Simulation summary

According to HSE06+D3(BJ), Hf2ReS3Se3 [Cm] ((001) biaxial strain, ε = +1%) has a volume of 20.7 Å³ per atom. According to SevenNet-0 (machine-learned potential), In2SnS [Pmm2] (remark: doubtful: it relaxed to a cell whose proportions differ from the given one's by over 8%) has a volume of 32.5 Å³ per atom. According to r2SCAN meta-GGA, Ti4FePd3 [P4/mmm] has a volume of 14.8 Å³ per atom. According to MACE-MPA-0 (machine-learned potential), Sr2SnH8 [C2/m] has a volume of 14.9 Å³ per atom. At the GGA-PBEsol level, MgZnSSe [P2/m] (pressure: 3 GPa) shows a volume of 17.3 Å³ per atom. According to r2SCAN meta-GGA, Tl4Se5Te [I4/m] (pressure: 1 GPa) has a volume of 27.4 Å³ per atom. According to r2SCAN meta-GGA, YSc3Sb3Te [Amm2] has a volume of 26.6 Å³ per atom. According to r2SCAN meta-GGA, LiAlC [P63/mmc] has a volume of 12.0 Å³ per atom. According to BEEF-vdW, Zr2MoSi2 [P4/mbm] has a volume of 17.2 Å³ per atom. According to HSE06 hybrid DFT, Ta5W2 [C2/m] has a volume of 17.4 Å³ per atom. At the r2SCAN meta-GGA level, MnRu2PtNi4 [P4/mmm] (remark: doubtful) shows a volume of 12.7 Å³ per atom. According to GGA-PBEsol, WRu8 [I4/mmm] has a volume of 13.6 Å³ per atom. At the GGA-PBE level, Mg2Mn2RuAu [P6222] shows a volume of 18.0 Å³ per atom. According to r2SCAN meta-GGA, SrAu2GeO4 [I222] (-2% uniaxial strain along [010]) has a volume of 16.2 Å³ per atom. At the GGA-PBEsol level, TlC4O2F2 [P-1] (uniaxial strain ∥ [010]: +0.75%) shows a volume of 13.8 Å³ per atom. When unstrained TlC4O2F2 (P-1) is measured, the volume is 13.59 Å³/atom (293 K, diffraction). At the r2SCAN+D3(BJ) level, CClN [I4mm] (at 1.5 GPa) shows a volume of 20.0 Å³ per atom. Experimentally, CClN (Pmmn) at ambient pressure has a volume of 21.63 Å³/atom (diffraction).